Simulation summary

Compound  Space group  Case  experiment  Theory  Remark  Result
YGa2N3  Cm, no. 8  -  -  PBEsol  -  a-axis lattice constant 12.23 Å; lattice parameter b 3.389 Å; unit-cell edge length c 7.991 Å; density ρ 5.598 g cm⁻³; average distance from each atom to its closest neighbor 1.988 Å; cell angle beta (conventional cell) 104.4 deg
NaLiTa2O4  P-3m1, no. 164  +1.6% biaxial strain in the (0001) plane  -  PBE  -  a-axis lattice constant 2.988 Å; unit-cell edge length c 11.10 Å; density ρ 8.821 g cm⁻³; average distance from each atom to its closest neighbor 2.190 Å; minimum first-shell coordination distance d_min of Ta 2.171 Å; longest center-to-vertex distance in the Ta coordination polyhedron 2.175 Å
KInBrI  R3m  at 1.5 GPa  -  PBE  -  a-axis lattice constant 4.737 Å; unit-cell edge length c 23.34 Å; density ρ 3.962 g cm⁻³; average distance from each atom to its closest neighbor 3.301 Å; average In-site bond length (6 nearest neighbors) 3.365 Å
Sr3CaV2O9  P-62c, no. 190  -  -  PBE+U  -  a-axis lattice constant 5.710 Å; unit-cell edge length c 14.88 Å
TiAsCl  P3m1, no. 156  +2% biaxial strain in the (0001) plane  -  PBE+D3(BJ)  -  a-axis lattice constant 3.526 Å; unit-cell edge length c 5.844 Å; density ρ 4.176 g cm⁻³; average distance from each atom to its closest neighbor 2.514 Å; minimum first-shell coordination distance d_min of Cl 2.574 Å; longest center-to-vertex distance in the Cl coordination polyhedron 2.574 Å
HfSe2  P42/nmc, no. 137  -  HfSe2 (P-3m1): density 7.46 g/cm³  PBE  -  a-axis lattice constant 4.610 Å; unit-cell edge length c 6.755 Å; density ρ 7.784 g cm⁻³; average distance from each atom to its closest neighbor 2.673 Å; minimum first-shell coordination distance d_min of Hf 2.673 Å; longest center-to-vertex distance in the Hf coordination polyhedron 2.673 Å
CdZn2S3  Imm2, no. 44  +1% biaxial strain in the (100) plane  -  PBE  -  a-axis lattice constant 3.912 Å; lattice parameter b 12.00 Å; unit-cell edge length c 5.685 Å; density ρ 4.222 g cm⁻³; average distance from each atom to its closest neighbor 2.403 Å; minimum first-shell coordination distance d_min of S 2.370 Å
Cu2ZnSnSTe3  P1, no. 1  -2.4% uniaxial strain along [001]  -  PBEsol  -  a-axis lattice constant 5.937 Å; lattice parameter b 5.941 Å; unit-cell edge length c 7.008 Å; density ρ 5.937 g cm⁻³; average distance from each atom to its closest neighbor 2.405 Å; minimum first-shell coordination distance d_min of Cu 2.248 Å
Sr2Mn2O5  Pbam, no. 55  -0.75% biaxial strain in the (010) plane  Sr2Mn2O5 (Pbam): a = 5.523, b = 10.761, c = 3.811 Å (diffraction, on the paper's own axes)  r2SCAN  not the ground state  a-axis lattice constant 5.487 Å; lattice parameter b 10.93 Å; unit-cell edge length c 3.778 Å; density ρ 5.353 g cm⁻³; average distance from each atom to its closest neighbor 2.060 Å; minimum first-shell coordination distance d_min of O 1.889 Å
ScBiFe2O6  R3  -  -  PBEsol  -  a-axis lattice constant 5.276 Å; unit-cell edge length c 13.60 Å; density ρ 7.013 g cm⁻³; average distance from each atom to its closest neighbor 1.983 Å
RhCu  P-6m2, no. 187  +2% biaxial strain in the (0001) plane  -  PBEsol  -  a-axis lattice constant 2.676 Å; unit-cell edge length c 4.196 Å; density ρ 10.62 g cm⁻³; average distance from each atom to its closest neighbor 2.606 Å; minimum first-shell coordination distance d_min of Rh 2.606 Å; longest center-to-vertex distance in the Rh coordination polyhedron 2.676 Å
Si5CGe4  R3m, no. 160  +1% uniaxial strain along [1-100]  -  r2SCAN  -  a-axis lattice constant 3.800 Å; unit-cell edge length c 46.49 Å; density ρ 3.821 g cm⁻³; average distance from each atom to its closest neighbor 2.267 Å; minimum first-shell coordination distance d_min of C 2.016 Å; longest center-to-vertex distance in the C coordination polyhedron 2.293 Å
wolframite-type MgWO4  P2/c, no. 13  -1% biaxial strain in the (010) plane  MgWO4 (wolframite, P2/c): a = 4.689, b = 5.675, c = 4.928 Å (powder x-ray diffraction, on the paper's own axes); unstrained MgWO4 (monoclinic, P2/c): density 6.8 g/cm³  r2SCAN  -  a-axis lattice constant 4.633 Å; lattice parameter b 5.733 Å; unit-cell edge length c 4.887 Å; density ρ 6.962 g cm⁻³; average distance from each atom to its closest neighbor 1.875 Å; minimum first-shell coordination distance d_min of O 1.799 Å
NaAsSe2  R-3m, no. 166  -  -  PBEsol  -  a-axis lattice constant 3.881 Å; unit-cell edge length c 20.84 Å; density ρ 4.689 g cm⁻³; average distance from each atom to its closest neighbor 2.769 Å
Fe3Co6GeSi2  P-3m1, no. 164  -  -  PBEsol  -  a-axis lattice constant 3.945 Å; unit-cell edge length c 9.673 Å; density ρ 8.278 g cm⁻³; average distance from each atom to its closest neighbor 2.394 Å
LiGaO2  P63/mmc  -  LiGaO2 (orthorhombic, Pna21): density 4.175 g/cm³  LDA  -  a-axis lattice constant 2.963 Å; unit-cell edge length c 11.05 Å; density ρ 4.295 g cm⁻³; average distance from each atom to its closest neighbor 1.805 Å
LaV3O9  P21/m, no. 11  -  a = 4.949, b = 9.547, c = 7.411 Å (single crystal, single-crystal X-ray diffraction, on the paper's own axes)  PBE+U  -  a-axis lattice constant 5.079 Å; lattice parameter b 9.632 Å; unit-cell edge length c 7.518 Å; cell angle beta (conventional cell) 99.70 deg
RbKMnF4  I4mm, no. 107  -  -  PBEsol  -  a-axis lattice constant 4.215 Å; unit-cell edge length c 13.44 Å; density ρ 3.554 g cm⁻³; average distance from each atom to its closest neighbor 2.264 Å
Ge2Si3  C2/m  +1% biaxial strain in the (001) plane  -  r2SCAN  -  a-axis lattice constant 13.08 Å; lattice parameter b 3.950 Å; unit-cell edge length c 9.561 Å; density ρ 3.566 g cm⁻³; average distance from each atom to its closest neighbor 2.381 Å; minimum first-shell coordination distance d_min of Si 2.359 Å
ilmenite-type MgSiO3  -  +2% uniaxial strain along [0001]  unstrained MgSiO3 (akimotoite, R-3): a = 4.744, c = 13.566 Å (298 K); unstrained MgSiO3 (ilmenite, R-3): density 3.8 g/cm³ (298 K)  PBEsol  -  a-axis lattice constant 4.735 Å; unit-cell edge length c 13.86 Å; density ρ 3.717 g cm⁻³; average distance from each atom to its closest neighbor 1.822 Å; minimum first-shell coordination distance d_min of Si 1.776 Å; longest center-to-vertex distance in the Si coordination polyhedron 1.831 Å
CoNiAl2  P21, no. 4  -1% uniaxial strain along [100]  -  r2SCAN  -  a-axis lattice constant 4.519 Å; lattice parameter b 4.572 Å; unit-cell edge length c 4.584 Å; density ρ 6.017 g cm⁻³; average distance from each atom to its closest neighbor 2.372 Å; minimum first-shell coordination distance d_min of Al 2.355 Å
hexagonal WSi2  P6222  -3% biaxial strain in the (0001) plane  unstrained WSi2 (CrSi2 type (C40), P6222): density 10.12 g/cm³ (X-ray density); unstrained WSi2 (hexagonal, P6222): a = 4.614, c = 6.414 Å  PBE  -  a-axis lattice constant 4.475 Å; unit-cell edge length c 6.795 Å; density ρ 10.15 g cm⁻³; average distance from each atom to its closest neighbor 2.552 Å; minimum first-shell coordination distance d_min of Si 2.542 Å; longest center-to-vertex distance in the Si coordination polyhedron 2.613 Å
RbNaLi2Cl6  Pmm2  at 3 GPa  -  PBEsol  -  a-axis lattice constant 4.737 Å; unit-cell edge length c 4.506 Å; density ρ 2.715 g cm⁻³; average distance from each atom to its closest neighbor 2.508 Å; minimum first-shell coordination distance d_min of Rb 3.268 Å; longest center-to-vertex distance in the Rb coordination polyhedron 3.355 Å
Co4InTl  P-6m2, no. 187  -  -  LDA  -  a-axis lattice constant 4.277 Å; unit-cell edge length c 5.030 Å; density ρ 11.57 g cm⁻³; average distance from each atom to its closest neighbor 2.462 Å; minimum first-shell coordination distance d_min of Co 2.447 Å; longest center-to-vertex distance in the Co coordination polyhedron 2.786 Å